Computed values

[DFT (PBEsol)] columbite titania: low-frequency dielectric constant = 65.9 [measured: TiO2 (phase not stated): static permittivity 104 (ceramic, at 3 GHz)]
[DFT (PBEsol)] MgCdZnSe3 in P3m1 (remark: doubtful): low-frequency dielectric constant = 9.7
[DFT (PBE)] hafnium zirconate (HfZrO4) in Cmmm, #65, shear strain of +6.75% between the [100] and [010] directions: low-frequency dielectric constant = 34.5 [measured: Hf0.5Zr0.5O2 (alloy, mixed orthorhombic/tetragonal): static permittivity 36 (298 K, 10 nm ALD film, oxygen-rich (10 s ozone dose), 1 kHz, zero bias, small-signal capacitance)]
[DFT (PBE)] periclase (magnesia), ε_biax = -1.6% in the (111) plane: low-frequency dielectric constant = 9.9 [measured: unstrained MgO (Fm-3m): static permittivity 9.65 (298 K, dielectric measurement)]
[DFT (PBE)] SnSi2O6 in C2, #5, using the GeSi2O6 cell parameters: low-frequency dielectric constant = 6.0
[DFT (PBE)] SnHfO4 in P-42_1m, #113: low-frequency dielectric constant = 18.9
[DFT (PBEsol)] NaPt2S3 in R-3m (remark: doubtful): low-frequency dielectric constant = 13.6
[DFT (PBE)] fluorite-type SrCl2 in Fm-3m, +1.5% shear strain between [110] and [001]: low-frequency dielectric constant = 8.4 [measured: unstrained SrCl2 (fluorite, Fm-3m): static permittivity 9.2 (298 K)]